LDA gives CdPb4Se5 (space group I4/m) a volume of 26.1 Å³ per atom.
HSE06 predicts that Sn6PbSi3 (space group R3m) has a volume of 30.8 Å³ per atom.
GGA-PBEsol predicts that AgRb3O2 (space group Ibam) has a volume of 23.4 Å³ per atom. In experiments on AgRb3O2 (P212121), the volume is 24.55 Å³/atom (diffraction).
vdW-DF2 gives BSi2Bi (space group I-42d) a volume of 21.1 Å³ per atom.
vdW-DF predicts that Ni2Mo (space group Fd-3m) has a volume of 12.7 Å³ per atom.
HISS gives KYSSe (space group R3m) a volume of 27.3 Å³ per atom.
r²SCAN gives In2Rh4NbTa3 (space group Amm2) (under biaxial strain of +1.6% in the (010) plane) a volume of 17.2 Å³ per atom.
HSE06+D3 predicts that Y2H2Se3S (space group Pm) has a volume of 24.2 Å³ per atom.
GGA-PBEsol predicts that MgHgZn3S5 (space group R3m) has a volume of 21.0 Å³ per atom.
PET-OMat-S+D3(BJ) (machine-learned potential) predicts that CdMgS2 (space group P-4m2) (under biaxial strain of -2.4% in the (001) plane) has a volume of 23.3 Å³ per atom.
GGA-PBEsol gives caesium dichlorobromide (CsBrCl2) (space group R-3m) a volume of 32.1 Å³ per atom.
r2SCAN+SOC gives Cd6Zn2SSe7 (space group P3m1) a volume of 26.8 Å³ per atom.
r²SCAN predicts that ZnPb3S3Se (space group P3m1) has a volume of 30.9 Å³ per atom.
SevenNet-0 (machine-learned potential) predicts that MgGe2 (space group R-3m) has a volume of 21.4 Å³ per atom.
GFN1-xTB (tight binding) predicts that Ga6InP7 (space group Imm2) (under biaxial strain of +0.8% in the (001) plane) has a volume of 23.0 Å³ per atom.
r²SCAN predicts that HgTe (space group F-43m) (+0.5% biaxial strain in the (110) plane) has a volume of 35.7 Å³ per atom. When unstrained HgTe (F-43m) is measured, the volume is 34.01 Å³/atom (diffraction).
GGA-PBEsol gives CuZn2As2O8 (space group P-1) a volume of 12.0 Å³ per atom. Measurements on it find a volume of 12.06 Å³/atom (diffraction).
LDA gives TiCs2Br5I (space group I4mm) a volume of 32.2 Å³ per atom.
SG4 predicts that SnGe3S2Se2 (space group R3m) (under biaxial strain of -1% in the (0001) plane) has a volume of 21.0 Å³ per atom.
HSEsol gives ZnNb3 (space group Pm-3n) a volume of 16.5 Å³ per atom.
GGA-PBEsol predicts that SrAs2S4 (space group P1) has a volume of 25.0 Å³ per atom.
HISS gives GaIn3P3Sb (space group R3m) a volume of 25.9 Å³ per atom.
LDA gives HfCdN2 (space group R-3m) (under biaxial strain of +0.8% in the (0001) plane) a volume of 12.2 Å³ per atom.
r2SCAN+SOC predicts that Al2NP (space group R3m) has a volume of 15.1 Å³ per atom.